First-principles data

Ti₂MoAl₅ [Pmmm, orthorhombic] | HSE12s | calculated energy band gap 0.00 eV
Hf₃TaCN₃ [P3m1, trigonal] | PET-OMat-S (machine-learned potential) | ΔH_f -1.37 eV per atom
ordered In₀.₅GaAl₀.₅NAs [Pm, monoclinic], at 2 gigapascals | PET-OMat-S (machine-learned potential) (remark: without LO-TO splitting) | highest Γ-point phonon frequency 540 cm-1
ordered In₀.₅Al₀.₅P₀.₂₅As₀.₇₅ [Pmm2, orthorhombic] | PBEsol+D3(BJ)+SOC | ΔH_f -0.26 eV per atom
MgZr₃Au₂NiAl₂ [Amm2, orthorhombic] | PET-OMat-S (machine-learned potential) | volume 18.3 Å³ per atom
AuPS₂ [Cm, monoclinic], [001] axis strained by +2.4%, remaining dimensions unchanged | MGGAC | calculated energy band gap 0.78 eV
NaCuC₂ [P4/mmm, tetragonal] | r2SCAN | mass density 2.692 g cm⁻³ | avg. NN distance r_NN 1.757 Å | unit-cell edge length a 3.725 Å | c 4.913 Å | average distance from the Na site to its 8 nearest neighbors 2.707 Å; vs observed: a = 3.766 Å (X-ray powder diffraction)
ordered In₂Se₂.₅S₀.₅ [Cm, monoclinic] | r²SCAN+D3(BJ) | calculated smallest direct gap 1.049 eV
Ca₃InO [Pm-3m, cubic] | rMS-RPBEl | ΔH_f -1.32 eV per atom
TiRu₂Al₃ [P4/mmm, tetragonal], with the lattice vectors of TiCo₂Al₃ | PBEsol | ρ × λ parallel to the c axis 11.42 10⁻¹⁶ Ω m²
Pb2CdSnSe4 [R-3m] | TASK | calculated energy band gap 1.08 eV
HgAlSI [P3m1, trigonal] | SevenNet-0 (machine-learned potential) (remark: doubtful: it relaxed to a cell whose proportions differ from the given one's by over 8%; without LO-TO splitting) | highest Γ-point phonon frequency 436 cm-1
MnZnO2 [P-4m2] | LDA | magnetic moment 1.24 μ_B/atom
ordered HgS₀.₂₅Se₀.₇₅ [P-4m2, tetragonal] | PBEsol | volume 28.1 Å³ per atom
NiGaAs [F-43m] | PBEsol+DMFT | calculated energy band gap 0.00 eV
SiSTe [R-3m], +1.5% biaxial strain in the (0001) plane | r²SCAN+rVV10 | volume 23.2 Å³ per atom
LiS2 [P21/c] | WC | calculated smallest direct gap 0.353 eV
Mo3In [Pm-3n] | PBEsol | bulk modulus 228 GPa
Sr2LaTaO6 [C2/m] | HSE06 | mass density 6.489 g cm⁻³ | avg. NN distance r_NN 2.137 Å | unit-cell edge length a 10.19 Å | lattice parameter b 5.976 Å | c 5.995 Å | lattice parameter β (conventional cell) 124.1 deg
Mg₄ZnSn [P4/mmm, tetragonal] | rMS-RPBEl | volume 24.8 Å³ per atom
B19 MoIr, uniaxial strain ∥ [001]: -1% | HSE06 | volume 14.4 Å³ per atom; vs observed: unstrained MoIr (Pmma): volume 14.64 Å³/atom (diffraction)
ordered Nb₀.₅Ta₀.₅S₁.₅Te₀.₅ [P3m1, trigonal] | rVV10 | bulk modulus 49 GPa
TiPt₂Al [Fm-3m, cubic] | PET-OMAD-S (machine-learned potential) | ΔH_f -0.92 eV per atom
GeBiTe2Se [C2], +0.5% biaxial strain in the (001) plane | LDA | calculated energy band gap 0.00 eV